First-principles data

When barium fluoride (P-62m) is calculated with HSE06 (remark: doubtful: it includes the strain energy of another functional's geometry), the total energy relative to the CaF₂-type structure is 47.09 meV per atom. When MgPb3SeTe3 (R3m) is calculated with PBEsol (remark: doubtful), the relative permittivity ε_r (electronic contribution, averaged over directions) is 9.208 and the static refractive index n(0) averaged over directions is 3.034. We ran PBEsol on 9R-barium ruthenate (ε_[11-20] = -2.4%, uniaxial) and found that its lowest zone-centre optic mode frequency (negative when imaginary) is 52.98 1/cm. We ran PBEsol on Co1 Pd1 Ti4 (P4/mmm) (remark: without LO-TO splitting) and found that its maximum zone-center phonon frequency (no LO-TO splitting) is 327 1/cm. We ran r²SCAN+D3(BJ)-ATM+SOC on Ba1 F1 In1 Si1 (P4/nmm) and found that its ΔE_f is -1.74 eV atom⁻¹. When Al1 In3 P4 (P-43m) (-3% strain along [111], no Poisson relaxation) is calculated with r2SCAN, the calculated minimum direct band gap is 1.725 eV. In experiments on Al1 In3 P4 (alloy, P63mc), the band gap is 2.05 eV (nanostructure, 300 K, cathodoluminescence). When As1 Cs1 Mg4 P2 (P4/mmm) is calculated with SG4 (remark: doubtful), the relative permittivity ε_r (electronic contribution, averaged over directions) is 7.134 and the static refractive index n(0) averaged over directions is 2.671. When LaIrGa3 (I4mm) is calculated with mBEEF, the ΔE_f is -0.76 eV atom⁻¹. We ran LDA on rhombohedral boron nitride (ε_[11-20] = -1%, uniaxial) and found that its E_strain is 2.372 meV per atom and its uniaxial stress (+ tensile, − compressive) is -9.001 GPa. We ran r²SCAN+rVV10 on thallium oxychloride (Pmmn) and found that its calculated E_gap is 1.03 eV. When AlSc2In (P4/mmm) is calculated with BEEF-vdW, the average volume per atom is 21.1 A^3/atom. We ran PBEsol on Cs1 F4 Ga1 (P4/mmm) (remark: without LO-TO splitting) and found that its maximum zone-center phonon frequency (no LO-TO splitting) is 596 1/cm. When BaRaPd2O6 (P3m1) is calculated with PBEsol, the ΔE_f is -1.53 eV atom⁻¹. We ran MACE-MPA-0+D3(BJ) (machine-learned potential) on Ba1 Ca1 Se2 (P6_3/mmc) (keeping the BaCaS2 lattice) and found that its lowest zone-centre optic mode frequency (negative when imaginary) is 64.04 1/cm. We ran HSE06 on Ca1 Lu2 Ru1 (P4/mmm) (keeping the CaY2Ru lattice) and found that its density of states within about 0.2 eV of the Fermi energy is 0.434 states/eV per atom. We ran HSE06 on Bi1 La1 O4 (C2/c) and found that its calculated minimum direct band gap is 2.694 eV. We ran HISS on Ge1 Pb1 Ti4 (P-6m2) (remark: doubtful: it includes the strain energy of another functional's geometry) and found that its mixing enthalpy with respect to P63/mmc Ti2Ge and P63/mmc Ti2Pb is 61.81 meV per atom. When Ag2 Hf1 (P4/nmm) (external pressure of 7.5 GPa) is calculated with r²SCAN+SOC, the average volume per atom is 17.8 A^3/atom. We ran r2SCAN on Al2 Ga1 P3 (I-4m2) (+1% biaxial strain parallel to (001)) and found that its ε_⊥ (normal to the (001) plane) is -0.943 %. When O6 Pb1 Ra1 Te1 (P312) is calculated with LDA (remark: doubtful: it includes the strain energy of another functional's geometry), the ΔE_f is -1.83 eV atom⁻¹. When beta-cristobalite silicon dioxide (I-42d) (ε_[110] = -2%, uniaxial) is calculated with PET-MAD-S 1.6+D3(BJ) (machine-learned potential), the directionally averaged lattice thermal conductivity κ_L at 300 K is 13.03 W/mK, the in-plane (⊥ c) lattice thermal conductivity at 300 K is 13.64 W/mK, the c-axis component of the lattice thermal conductivity tensor at 300 K is 11.82 W/mK and the κ_l,avg (300 K, no isotope scattering) is 13.06 W/mK. As measured, unstrained SiO2 (amorphous, fused silica) has a thermal conductivity of 1.4 W/(m K) (bulk). As measured, unstrained SiO2 (quartz, P3121) has a thermal conductivity of 12 W/(m K) (along c, 323 K). As measured, unstrained SiO2 (α-quartz, P3121) has a thermal conductivity of 6.2 W/(m K) (single crystal, in the basal plane, 293 K). When Mg1 Se2 Zn1 (R3m) (-2.4% biaxial strain parallel to (0001)) is calculated with GLLB-SC, the calculated minimum direct band gap is 3.043 eV. When Co1 Mn1 Sn1 Ti1 (F-43m) (+3% biaxial strain parallel to (001)) is calculated with PET-OMat-S (machine-learned potential) (remark: without LO-TO splitting), the maximum zone-center phonon frequency (no LO-TO splitting) is 246 1/cm. We ran HSE06 on LaGaSe2 (R-3m) and found that its ΔE_f is -1.46 eV atom⁻¹.